Simulation summary

Within HSE, AgAlP2S6 in P-31c is found to have a calculated minimum direct energy gap of 3.04 eV.

A (001) slab of IrOsSbTeSeS in P2_1 was studied in r2SCAN+rVV10, where its ionization potential equals 5.20 eV.

Within r²SCAN, the point defect Vac_La[0] in Cs11La13N2Se3S20 in Pm is found to have a M_tot(with vacancy) − M_tot(pristine) of 1 μ_B.

ZrNiSn half-Heusler (elements: metals) was studied in r²SCAN (remark: another defect is cheaper), where its lowest E_f (antisite pair) equals 5.26 eV.

Within r2SCAN+rVV10, Cu4Al4PSe6I in F-43m is found to have a formation energy of -0.64 eV per atom.

CsYSc2Te4 in R-3m was studied in r²SCAN, where its formation energy equals -1.46 eV per atom.

Within r²SCAN, Na3Ga3Te2O12 in R-3c is found to have a ρ_calc of 4.44 g/cm³, a ΔE vs. competing phases of 103 meV per atom and an atomization energy per atom of 4.17 eV per atom.

CsCl-type HfPd was studied in r²SCAN, where its mean atomic volume equals 18.1 Å^3/atom.

Ag in C2/m was studied in r2SCAN+rVV10, where its ρ_calc equals 9.77 g/cm³, its ΔE vs. competing phases equals 80 meV per atom, its atomization energy per atom equals 3.09 eV per atom and its N(EF) equals 0.25 per eV per atom. In the lab, Ag (Fm-3m) shows a cohesive energy of 2.96 eV per atom (with the zero-point energy taken out). In the lab, Ag (fcc, Fm-3m) shows a density of 10.47 g/cm³ (293 K).

Mg3W2O8(O2) in C2/c was studied in r2SCAN+U, where its formation energy equals -2.37 eV per atom.

Within r²SCAN, LiHo3Se4 in I4/mmm is found to have a shear modulus G of 46 GPa and a Young's modulus E of 114 GPa.

Sr8SiBi2Te3 in C2 was studied in HSE, where its calculated band gap Eg equals 1.49 eV.